Calculated properties

crystal; space group; theory; volume per atom [Å³/atom]; experiment
Ti4RuPd; P4/mmm; HSE03; 15.4; -
CaMg3Se4; Cm, monoclinic; DFT (PBEsol); 28.0; -
PtCuAgZn; P4mm, tetragonal; hybrid DFT (HSE06); 14.6; -
indium antimonide; P4_2/mnm, tetragonal; PET-OMAD-S (machine-learned potential); 36.6; InSb (F-43m): volume = 33.98 Å³/atom (diffraction)